CuZrTi (I4mm) by r²SCAN+rVV10 => mean atomic volume 17 Å^3/atom
Pd2B (I4/mcm) by r²SCAN+rVV10 => mean atomic volume 12 Å^3/atom [expt.: Pd2B (Pnnm): volume 12.47 Å³/atom (diffraction)]